DFT results

When NdSb (space group Fm-3m, cubic) is calculated with r²SCAN, the atomic volume is 33 Å³/atom. Experiment gives it a volume of 31.54 Å³/atom (diffraction). When Zr₂TcTl (space group P4/mmm, tetragonal) is calculated with r²SCAN, the atomic volume is 20 Å³/atom. When Gd₁₁LuAl₂₀O₄₈ (space group F222, orthorhombic) is calculated with r²SCAN, the atomic volume is 11 Å³/atom. When LuIn₇Al₂₄P₃₂ (space group P-43m, cubic) is calculated with r2SCANh, the atomic volume is 22 Å³/atom. When CaMg₂Ga₄ (space group C2/c, monoclinic) is calculated with r²SCAN, the atomic volume is 21 Å³/atom. We ran r2SCAN+rVV10 on Pb₃Ge (space group P-4m2, tetragonal) and found that its atomic volume is 36 Å³/atom. When 1T-TiTe2 (space group P-3m1) is calculated with r²SCAN, the atomic volume is 29 Å³/atom. As measured, it has a volume of 26.76 Å³/atom (diffraction). When Y₂CdGe₂ (space group P4/mbm, tetragonal) is calculated with r²SCAN, the atomic volume is 22 Å³/atom. When SrPtZn (space group Cmcm, orthorhombic) is calculated with r²SCAN, the atomic volume is 22 Å³/atom. When 1T-HfSe₂ (space group P-3m1, trigonal) is calculated with optB86b-vdW, the atomic volume is 25 Å³/atom. When Sr₃Ga₂N₄ (space group C2/c, monoclinic) is calculated with HSE06, the atomic volume is 16 Å³/atom. When ordered Cd₀.₂Zn₀.₈Se (space group I-4m2, tetragonal) is calculated with r2SCAN+rVV10, the atomic volume is 24 Å³/atom. When CaAuIn (space group Pnma) is calculated with r²SCAN, the atomic volume is 24 Å³/atom. Experiment gives it a volume of 23.72 Å³/atom (diffraction). When K₁₆Na₁₆SiO₃(TeO₃)₁₅ (space group P3, trigonal) is calculated with r²SCAN, the atomic volume is 18 Å³/atom. When YWO₄Br (space group P-1, triclinic) is calculated with HSE06, the atomic volume is 18 Å³/atom. We ran r2SCAN+U+rVV10 on LaNi₄Sb₃O₁₂ (space group P1, triclinic) and found that its atomic volume is 12 Å³/atom. We ran r2SCAN+rVV10 on Lu₃Ir (space group Pnma, orthorhombic) and found that its atomic volume is 24 Å³/atom. When GaCr₄S₈ (space group F-43m, cubic) is calculated with r²SCAN, the atomic volume is 19 Å³/atom. We ran HSE06 on beta-NaGaO₂ and found that its atomic volume is 13 Å³/atom. When it is measured, the volume is 13.12 Å³/atom (diffraction). We ran GGA-PBEsol on Sr₂Nb₅O₉ (space group P4/mmm, tetragonal) and found that its atomic volume is 13 Å³/atom. Measurements on it find a volume of 12.91 Å³/atom (293 K, diffraction). We ran r2SCAN+rVV10 on U8NbSb8Te7 (space group I4mm) and found that its atomic volume is 29 Å³/atom. We ran r²SCAN on CaZnSi₂O₆ clinopyroxene and found that its atomic volume is 11 Å³/atom. In experiments on CaZnSi2O6 (C2/c), the volume is 11.18 Å³/atom (diffraction). We ran r2SCAN+rVV10 on Hg(SH)Br (space group P6₃mc, hexagonal) and found that its atomic volume is 22 Å³/atom. When ErIr₃B₂ (space group P6/mmm, hexagonal) is calculated with r²SCAN, the atomic volume is 13 Å³/atom. As measured, ErIr3B2 (C2/m) has a volume of 13.11 Å³/atom (diffraction). When Sc₅TiN₆ (space group P-1, triclinic) (ISPIN = 1) is calculated with r²SCAN, the atomic volume is 11 Å³/atom. When PdRh₂Se₄ (space group C2/m, monoclinic) is calculated with r2SCAN+rVV10, the atomic volume is 19 Å³/atom. We ran r²SCAN on SmNi₂Sn₂ (space group P4/nmm, tetragonal) and found that its atomic volume is 19 Å³/atom. When Ca₂BiO₂(AsO₄) (space group Cmc2₁, orthorhombic) is calculated with r2SCAN0, the atomic volume is 15 Å³/atom. Experimentally, it has a volume of 14.75 Å³/atom (diffraction). We ran r²SCAN on La₂MnSb₄ (space group P-4m2, tetragonal) and found that its atomic volume is 30 Å³/atom. When Ni₂Os (space group Immm, orthorhombic) is calculated with r²SCAN, the atomic volume is 12 Å³/atom. When ordered GaTe₀.₂₅Se₀.₇₅ (space group P6₃mc, hexagonal) is calculated with r²SCAN, the atomic volume is 27 Å³/atom. We ran HSEsol on BaBi₂O₄ (space group C2/m, monoclinic) and found that its atomic volume is 21 Å³/atom.